DFT results

According to DFT-PBE, double perovskite Ba2MgWO6 (Fm-3m) has a lattice parameter a of 8.175 angstrom, a calculated density of 7.037 g/cm3, an avg. NN distance rNN of 2.157 angstrom, a minimum first-shell distance around O of 1.950 angstrom and a distance from O to its farthest first-shell neighbor of 2.137 angstrom. As measured, Ba2MgWO6 (Fm-3m) has a = 8.112 Å (single crystal, 300 K, single-crystal X-ray diffraction).
At the DFT-r2SCAN level, Zn2InAlO5 (P63/mmc) (+2% biaxial strain in the (0001) plane) shows a lattice parameter a of 3.314 angstrom, a lattice parameter c of 21.97 angstrom, a calculated density of 5.602 g/cm3, an avg. NN distance rNN of 1.947 angstrom, a minimum first-shell distance around Al of 1.860 angstrom and a distance from Al to its farthest first-shell neighbor of 1.914 angstrom. Experimentally, unstrained Zn2InAlO5 ((1,2)-type, P63/mmc) has a = 3.295, c = 22.56 Å.
According to DFT-PBE, HfSiC2 (P3m1) has a lattice parameter a of 3.319 angstrom, a lattice parameter c of 11.12 angstrom, a calculated density of 7.219 g/cm3 and an avg. NN distance rNN of 1.992 angstrom.
At the PBE+U level, EuPd4Si4 (I4/m) shows a lattice parameter a of 8.387 angstrom and a lattice parameter c of 4.700 angstrom.
At the PBE+U level, Gd2Fe12Co3Al2 (R-3m) shows a lattice parameter a of 8.436 angstrom and a lattice parameter c of 12.58 angstrom.
According to DFT-PBEsol, the Rh-Pt compound RhPt (P4/mmm) (biaxially strained by -0.8% in the (110) plane) has a lattice parameter a of 2.724 angstrom, a lattice parameter c of 3.812 angstrom, a calculated density of 17.50 g/cm3, an avg. NN distance rNN of 2.698 angstrom, a minimum first-shell distance around Rh of 2.698 angstrom and a distance from Rh to its farthest first-shell neighbor of 2.724 angstrom.
At the DFT-PBEsol level, Ga2CO (P3m1) (ε_[11-20] = -1%, uniaxial) shows a lattice parameter a of 3.304 angstrom, a lattice parameter c of 5.237 angstrom, a calculated density of 5.658 g/cm3, an avg. NN distance rNN of 1.965 angstrom, a minimum first-shell distance around O of 2.036 angstrom and a distance from O to its farthest first-shell neighbor of 2.114 angstrom.
According to DFT-PBE, the Co-Pd compound Co7Pd3 (P3m1) has a lattice parameter a of 2.623 angstrom, a lattice parameter c of 20.84 angstrom, a calculated density of 9.784 g/cm3 and an avg. NN distance rNN of 2.510 angstrom.